Simulation summary

Y2PdAg (P4/mmm, No. 123) | PBEsol | energy of formation -0.60 eV/atom
Ti8NbWN10 (Cmmm) | PET-OMAD-S (machine-learned potential) | bulk modulus 290 GPa
TiTaCo2Al2Ni2 (Cm, No. 8) | EAM (force field) (remark: doubtful: it relaxed to a cell whose proportions differ from the given one's by over 8%) | elastic Debye temperature 293.8 K
Mg2Pt9Ga (P4/mmm), neutral Ga-on-Mg antisite, 24-atom cell | r2SCAN-L | density of states within about 0.4 eV of the Fermi level 0.703 states/eV per atom
Sc3GeN (P4/mbm) | PET-MAD-S 1.6 (machine-learned potential) | volume 16.4 Å³/atom
Ra2LuSbO6 (Fm-3m, No. 225), substitutional Ba impurity at the Ra site (Ba_Ra), with 7.14% barium | HSE06 | calculated widest gap near the Fermi level 5.139 eV | calculated gap between filled and empty levels 5.139 eV
Ti3Zn3N (Fd-3m, No. 227), substitutional S impurity at the N site (S_N), 1-in-4 replacement | HSE06 | substitution energy 0.66 eV
YRh2Sn (P63/mmc) | AM05 (remark: doubtful: it includes the strain energy of another functional's geometry) | energy of formation -0.69 eV/atom
Cu3Nb2O8 (P-1, No. 2) | AM05 (remark: not the ground state) | net moment 0.13 μB/atom
Ca6AuSb2(10-10) surface (P-62m, No. 189), 14.2 Å thick film | HISS | calculated band gap 0.00 eV
LaScP2, (11-20) film, about 12 Å thick (on the ordered crystal's own axes) | HSE06 | density of states within about 0.2 eV of the Fermi level 0.067 states/eV per atom
Hf4NbN4 (I4/m), (001) surface, 4.5 Å film | r2SCAN+rVV10 | density of states within about 0.2 eV of the Fermi level 0.579 states/eV per atom
CsCrVCl6 (P312, No. 149) | PET-OMat-S (machine-learned potential) | energy of formation -1.56 eV/atom
corundum-type diindium trioxide (R-3c, No. 167), substitutional Lu impurity at the In site (Lu_In), 1-in-12 replacement | DD-r2SCANH | calculated widest gap near the Fermi level 3.580 eV | calculated gap between filled and empty levels 3.580 eV; vs experiment: undoped In2O3 (corundum (α), R-3c): optical gap = 3.7 eV
MgLuAlO4 (R3m, No. 160) | HSE06 | calculated widest gap near the Fermi level 5.527 eV | calculated gap between filled and empty levels 5.527 eV
Sc4AuGa3 (P4/mmm, No. 123) | WC | density of states within about 0.4 eV of the Fermi level 0.688 states/eV per atom
Cu3Au-type Mn3Sb(111) surface, 4.3 Å thick film | HSE06 | work function 3.93 eV
CrVP2O8F2 (P-1, No. 2), neutral Cr antisite on the P site (Cr_P), 28-site supercell | r2SCAN+rVV10 | net spin moment of the cell 7 μB | largest spin moment on one atom 2.455 μB
RhSbO4(010) surface (P21/c, No. 14), 4.6 Å thick film | r2SCAN+rVV10 | calculated smallest direct gap 1.198 eV
ordered Mg0.5Zn0.5O (P-421m, No. 113), neutral Zn vacancy (V_Zn) (site 1 of 2), 32-site supercell | r2SCAN+D3(BJ) | calculated widest gap near the Fermi level 1.800 eV | calculated gap between filled and empty levels 0.418 eV; vs experiment: Mg0.5Zn0.5O (alloy, P63mc): band gap = 4.5 eV (film)
Pd5Cu4(101) surface (I4/mmm, No. 139), 10.1 Å thick film | WC (remark: doubtful: it includes the strain energy of another functional's geometry) | surface energy 2.04 J/m2
Cs3Y3Zn3BiSe8 (P1, No. 1), two solute atoms near each other | SOGGA (remark: doubtful: it includes the strain energy of another functional's geometry) | interaction energy of the pair (negative for attraction) -1.117 eV
TaNb2WMo4 (P2/m, No. 10) | SG4 | density of states within about 0.4 eV of the Fermi level 0.564 states/eV per atom
CdZn2Se3, neutral Zn antisite on the Cd site (Zn_Cd) in a sheet, 36-site supercell | HSE06 | electron affinity 3.47 eV
β-bismuth tetratitanate, substitutional Ge impurity at the Bi site (Ge_Bi), 1-in-6 replacement | HSE06 | calculated widest gap near the Fermi level 2.167 eV | calculated gap between filled and empty levels 2.167 eV | net spin moment of the cell 1 μB | largest spin moment on one atom 0.168 μB; vs experiment: undoped Bi2Ti4O11 (monoclinic, C2/c): optical gap = 3.24 eV (powder, UV-Vis diffuse reflectance)
Rb2VCl5Br (I4mm, No. 107), substitutional In impurity at the vanadium site (In_V), 1-in-4 replacement | PBEsol | substitution energy 1.03 eV
V2Sn2S5Se3 (Pm) | r2SCAN | density of states within about 0.4 eV of the Fermi level 0.434 states/eV per atom | spin polarisation near the Fermi level 67.26 % | largest spin moment on one atom 1.303 μB
Sr2CaMg3, (110) film, around 9 Å in thickness, indices relative to the ordered structure's axes, outermost Ca exchanged for Ba | EV93 | work function 2.47 eV
La3YSb4 (Cmmm, No. 65) | HSE06 | calculated band gap 0.00 eV
Y2PdAuAl4 (Amm2, No. 38), neutral Y vacancy (V_Y) (next to 10 Al, 2 Au, 3 Pd and 2 Y), 32-site supercell | MS-PBEl | density of states within about 0.4 eV of the Fermi level 0.382 states/eV per atom
CaAg2Cu9 (C2/m, No. 12), neutral Cu vacancy (V_Cu) (site 3 of 3), 36-site supercell | r2SCAN | density of states within about 0.4 eV of the Fermi level 0.317 states/eV per atom
CdZnGe2O6 (C2/c, No. 15) | SevenNet-0 (machine-learned potential) | volume 13.7 Å³/atom